First-principles data

We ran HSE06 on Sn2CdSe2Te (P3m1) (+1.5% equibiaxial strain in (0001)) and found that its theoretical E_g^dir is 0.252 eV, its strain energy is 2.816 meV/atom and its average in-plane normal stress (+ tensile, − compressive) is 1.054 GPa. When HgMgO2 (R-3m) is calculated with GGA-PBEsol, the theoretical E_g^dir is 2.375 eV. When InSbO3 (R3m) (P = 1.5 GPa) is calculated with HSE06, the theoretical E_g^dir is 4.922 eV. We ran LDA on AlAs (sheared by +1.5% between the [001] and [110] axes) and found that its theoretical E_g^dir is 2.024 eV. When unstrained AlAs (cubic, F-43m) is measured, the smallest direct gap is 2.95 eV. When Bi4O7 (P-1) is calculated with HSE06, the theoretical E_g^dir is 2.350 eV. As measured, it has a band gap of 1.82 eV (powder, UV-vis diffuse reflectance). We ran GLLB-SC on MgCd4ZnSe6 (P3m1) and found that its theoretical E_g^dir is 1.790 eV. We ran HSE06 on Ag2CaO4 (I4_1/a) and found that its theoretical E_g^dir is 2.562 eV. When Sr4GeS5 (I4/mmm) is calculated with DD-RSH-CAM, the theoretical E_g^dir is 2.033 eV.